Computed values

Ir2NiPtCu6 [Pm]
functional: PBEsol+DMFT
largest long-lived d-shell local moment in the paramagnetic state: 0.191 μB
instantaneous d-shell moment (maximum over sites): 1.013 μB
quasiparticle mass enhancement factor m*/mb: 1.161

211 MAX phase V2AlC
functional: r2SCAN
E_f: -0.62 eV atom⁻¹
measured: formation enthalpy -188.3 kJ/mol (298 K, from measured equilibrium temperature)

beta-Sn [I41/amd]
functional: PET-OMAD-S (machine-learned potential)
cell volume per atom: 26.8 Å3/atom
measured: volume 27.05 Å³/atom (diffraction)

Au3PdIn [P3m1]
functional: PBEsol+DMFT
largest long-lived d-shell local moment in the paramagnetic state: 0.011 μB
instantaneous d-shell moment (maximum over sites): 0.646 μB
quasiparticle mass enhancement factor m*/mb: 1.009

NaCuZrS3 [Cmcm]
functional: r2SCAN
E_f: -1.43 eV atom⁻¹

Nb6GeSb [Pm-3], periodic 1/1 multilayer
functional: sX-LDA
calculated E_gap: 0.00 eV

HfZrTi2Ge8 [Pmm2], periodic 2/2 multilayer
functional: rMS-RPBEl
remark: doubtful: it includes the strain energy of another functional's geometry
E_f: -0.53 eV atom⁻¹

Sc4InGaS2 [P-6m2], 1 + 1 superlattice
functional: r2SCAN
mass density: 4.398 g/cm3
average nearest-neighbor distance ⟨dNN⟩: 2.662 Å
unit-cell edge length a: 3.567 Å
lattice parameter c: 14.69 Å
mean separation ⟨d⟩ between indium and its 6 closest neighbors: 3.081 Å
mean separation ⟨d⟩ between gallium and its 6 closest neighbors: 2.883 Å

NiAs-type ScTe [P63/mmc]
functional: WC
density of electronic states g(E) within roughly 0.4 eV on either side of the Fermi level: 0.785 states/eV per atom

V3Mo3RhGa [R3], periodic 1/1 multilayer
functional: TM
density of electronic states g(E) within roughly 0.4 eV on either side of the Fermi level: 1.101 states/eV per atom

NbRu3 [P63/mmc]
functional: PBEsol
density of electronic states g(E) within roughly 0.4 eV on either side of the Fermi level: 1.166 states/eV per atom

LaYTa2O8 [P2], periodic 1/1 multilayer
functional: r2SCAN
direction-averaged hole mass mh (harmonic mean): 2.135 m₀

AlB2 [P6/mmm]
functional: N12-SX
calculated E_gap: 0.00 eV

Nb2NiRu [Pmma], 4 + 4 superlattice
functional: r2SCAN
mass density: 9.624 g/cm3
average nearest-neighbor distance ⟨dNN⟩: 2.665 Å
unit-cell edge length a: 4.043 Å
b-axis lattice constant: 3.616 Å
lattice parameter c: 16.31 Å
mean separation ⟨d⟩ between ruthenium and its 14 closest neighbors: 2.933 Å

CuPtAl3 [P2/m], periodic 1/1 multilayer
functional: HSE06
cell volume per atom: 15.5 Å3/atom

Pt2Cu3Au3 [P2/m], 1 + 1 superlattice
functional: PET-OMAD-S (machine-learned potential)
cell volume per atom: 14.4 Å3/atom